Computed values

orthorhombic BaMg5Si3 in Cmcm, 600 K
functional: DFT-r2SCAN
κph ∥ a: 1.3 W/(m K)
lattice thermal conductivity along the b axis: 0.93 W/(m K)
lattice part of the thermal conductivity along c: 1.0 W/(m K)

rhombohedral Ni3TeO6 (trinickel tellurate) in R3, 300 K
functional: r2SCAN+U
κph ∥ a: 13 W/(m K)
lattice thermal conductivity along the b axis: 13 W/(m K)
lattice part of the thermal conductivity along c: 13 W/(m K)

hexagonal Ba4OI6 in P6_3mc, 300 K
functional: r2SCAN+rVV10
κph ∥ a: 0.57 W/(m K)
lattice thermal conductivity along the b axis: 0.57 W/(m K)
lattice part of the thermal conductivity along c: 0.56 W/(m K)

Zn4TeSe2S in I-42m, at 300 K
functional: DFT-r2SCAN
lattice thermal conductivity (kL): 13 W/(m K)
isotopically pure lattice thermal conductivity: 13 W/(m K)
lattice thermal conductivity of a polycrystal with 100 nm grains: 5.2 W/(m K)
lattice thermal diffusivity: 7.5 mm²/s
volumetric specific heat at constant volume: 1.68 MJ/(m³ K)
anharmonic linewidth/frequency (heat-capacity-weighted, %): 1.2

monoclinic CdSbP in C2, 300 K
functional: r2SCAN+rVV10
lattice thermal conductivity (kL): 2.6 W/(m K)
isotopically pure lattice thermal conductivity: 2.6 W/(m K)
lattice thermal conductivity of a polycrystal with 100 nm grains: 1.5 W/(m K)
lattice thermal diffusivity: 1.8 mm²/s
volumetric specific heat at constant volume: 1.47 MJ/(m³ K)
anharmonic linewidth/frequency (heat-capacity-weighted, %): 2.1

InAlSb2 in R3m, at 600 K
functional: r2SCAN+rVV10
κph ∥ a: 7.5 W/(m K)
lattice thermal conductivity along the b axis: 7.5 W/(m K)
lattice part of the thermal conductivity along c: 5.5 W/(m K)

orthorhombic Sr2CaF6 in Immm, 600 K
functional: DFT-r2SCAN
κph ∥ a: 2.8 W/(m K)
lattice thermal conductivity along the b axis: 2.5 W/(m K)
lattice part of the thermal conductivity along c: 2.7 W/(m K)

tetragonal MgBeSi2As4 in I-4, 600 K
functional: DFT-r2SCAN
κph ∥ a: 13 W/(m K)
lattice thermal conductivity along the b axis: 13 W/(m K)
lattice part of the thermal conductivity along c: 13 W/(m K)

monoclinic K2SmP2S7 in C2, 300 K
functional: r2SCAN+rVV10
lattice thermal conductivity (kL): 0.58 W/(m K)
isotopically pure lattice thermal conductivity: 0.58 W/(m K)
lattice thermal conductivity of a polycrystal with 100 nm grains: 0.51 W/(m K)
lattice thermal diffusivity: 0.42 mm²/s
volumetric specific heat at constant volume: 1.39 MJ/(m³ K)
anharmonic linewidth/frequency (heat-capacity-weighted, %): 5.5

cubic LiScPdGe in F-43m, 600 K
functional: DFT-r2SCAN
lattice thermal conductivity (kL): 3.3 W/(m K)
isotopically pure lattice thermal conductivity: 3.4 W/(m K)
lattice thermal conductivity of a polycrystal with 100 nm grains: 2.7 W/(m K)
lattice thermal diffusivity: 1.3 mm²/s
volumetric specific heat at constant volume: 2.64 MJ/(m³ K)
anharmonic linewidth/frequency (heat-capacity-weighted, %): 2.5

monoclinic SmMoO4F in P2_1/c, 300 K
functional: DFT-r2SCAN
lattice thermal conductivity (kL): 2.1 W/(m K)
isotopically pure lattice thermal conductivity: 2.1 W/(m K)
lattice thermal conductivity of a polycrystal with 100 nm grains: 1.6 W/(m K)
lattice thermal diffusivity: 0.95 mm²/s
volumetric specific heat at constant volume: 2.17 MJ/(m³ K)
anharmonic linewidth/frequency (heat-capacity-weighted, %): 3.4

rhombohedral PdO2 (palladium(IV) oxide) in R-3m, 300 K
functional: r2SCAN+rVV10
κph ∥ a: 300 W/(m K)
lattice thermal conductivity along the b axis: 300 W/(m K)
lattice part of the thermal conductivity along c: 6.5 W/(m K)

Sr2IrO4 in I41/acd, at 300 K
functional: DFT-r2SCAN
κph ∥ a: 3.2 W/(m K)
lattice thermal conductivity along the b axis: 3.2 W/(m K)
lattice part of the thermal conductivity along c: 3.1 W/(m K)
measured: thermal conductivity = 2 W/(m K) (polycrystal, 295 K, PPMS thermal transport option)

IrO2 in P42/mnm, at 600 K
functional: DFT-r2SCAN
remark: metallic, and in good metals electrons carry most of the heat; by r2SCAN, their part is 85 W/(m K) at 300 K; the lattice part leaves out scattering by electrons, so may be too high
κph ∥ a: 50 W/(m K)
lattice thermal conductivity along the b axis: 50 W/(m K)
lattice part of the thermal conductivity along c: 110 W/(m K)

monoclinic Ba3Mg2As4 in C2/m, 300 K
functional: r2SCAN+rVV10
κph ∥ a: 2.0 W/(m K)
lattice thermal conductivity along the b axis: 3.2 W/(m K)
lattice part of the thermal conductivity along c: 1.8 W/(m K)

monoclinic Y2Zr2O7 (yttrium zirconate) in C2/m, 300 K
functional: DFT-r2SCAN
κph ∥ a: 5.0 W/(m K)
lattice thermal conductivity along the b axis: 4.2 W/(m K)
lattice part of the thermal conductivity along c: 4.0 W/(m K)